Mg₇AlTi₁₆O₃₂ (space group P-43m); r2SCAN; calculated band gap 0.32 eV
Cu₆Cr₃RhMo₄O₂₄ (space group P1); HSE06; calculated band gap 1.75 eV
BaZn₂Sb₂ (space group Pnma); HSE06; calculated band gap 0.27 eV
BeSiO₃ (space group Aem2); HSE06; calculated band gap 7.58 eV
wolframite-type GaTaO₄; HSE06; calculated band gap 5.17 eV; vs observed: band gap = 4.61 eV (powder, diffuse reflectance)
ZnP2N4 (space group R-3); HSE06; calculated band gap 5.92 eV
Rb2KTe3 (space group Pbam); HSE06; calculated band gap 0.89 eV
Hf₂Ti₃GeO₁₂ (space group Pc); HSE06; calculated band gap 4.67 eV